Crystal & Symmetry & Case & Method & Remark & V/N [Å3/atom] & lab value \\
\hline
intermetallic Ta$_3$W$_2$ & #166 & - & r²SCAN+SOC & - & 17.1 & - \\
Al$_3$BP$_3$As & #25 & - & DFT (PBEsol) & - & 18.6 & - \\
Yb$_2$O$_2$Se & #164 & - & MACE-MPA-0 (machine-learned potential) & doubtful: it relaxed to a cell whose proportions differ from the given one's by over 8% & 18.8 & volume = 16.41 Å³/atom (diffraction) \\
zinc oxide (ZnO) & #186 & +0.5% biaxial strain in the (11-20) plane & DFT (PBEsol) & - & 11.8 & - \\
MgBeGe2P4 & I-4 & - & optPBE-vdW & - & 20.3 & - \\
scheelite-type ZrSiO$_4$ & - & - & r2SCAN meta-GGA & - & 9.9 & volume = 9.81 Å³/atom (diffraction) \\
Hf$_3$NbCN$_3$ & #38 & - & MACE-MPA-0 (machine-learned potential) & - & 11.6 & - \\
intermetallic YTiPt & #129 & - & PET-OMat-S (machine-learned potential) & - & 21.8 & - \\
thallium copper sulfide (TlCu$_3$S$_2$) & #12 & - & r2SCAN meta-GGA & - & 18.0 & - \\
francium rubidium tantalum oxide (FrRb$_2$TaO$_4$) & #121 & -1% biaxial strain in the (001) plane & PET-MAD-S 1.6 (machine-learned potential) & - & 23.9 & - \\
ordered Si$_{0.5}$Sn$_{0.25}$Ge$_{0.25}$ & #9 & -2% uniaxial strain along [001] & LAK & - & 24.6 & - \\
ordered In$_{0.125}$Ga$_{0.75}$Al$_{0.125}$N & #111 & - & DFT (PBEsol) & - & 11.7 & - \\